Calculations on B2 YMg (Pm3̄m) (+2.4% uniaxial strain along [110]) with PBEsol yield an electronic density of states near the Fermi level (within about 0.2 eV) of 1.240 states/eV per atom, a Fermi velocity averaged over the Fermi surface of 2.859 10⁵ m/s, an unscreened plasma energy averaged over polarisation directions of 3.764 eV, a direction-averaged ρλ of 11.65 10⁻¹⁶ Ω m², an energy relative to the unstrained structure of 2.885 meV atom⁻¹ and a uniaxial stress (tension positive) of 1.425 GPa.
Experimentally, unstrained NaF (Fm-3m) has a volume of 12.44 Å³/atom (303 K, diffraction). With PBEsol, we obtain for B1 NaF (+2% uniaxial strain along [111]) an atomic volume of 12.7 Å³/atom.
Calculations on ordered Sc₀.₅Al₀.₅N (P3m1) with PET-OMat-S (machine-learned potential) yield an average lattice thermal conductivity at 300 K of 50.64 W/mK, a κ_lat ⊥ c at 300 K of 60.68 W/mK, a c-axis phonon thermal conductivity κ_ph at T = 300 K of 30.57 W/mK and an isotropic average of the lattice thermal conductivity tensor at 300 K in the absence of isotopic disorder of 50.67 W/mK.
Calculations on MoPdSi2 (P4/mmm) with r2SCAN+SOC yield an electronic density of states near the Fermi level (within about 0.2 eV) of 0.506 states/eV per atom, a Fermi velocity averaged over the Fermi surface of 3.994 10⁵ m/s, a G_H of 24.57 GPa, a Young's modulus (Voigt–Reuss–Hill average) of 70.64 GPa, a second-order elastic constant C11 of 248.3 GPa and a second-order elastic constant C12 of 192.3 GPa.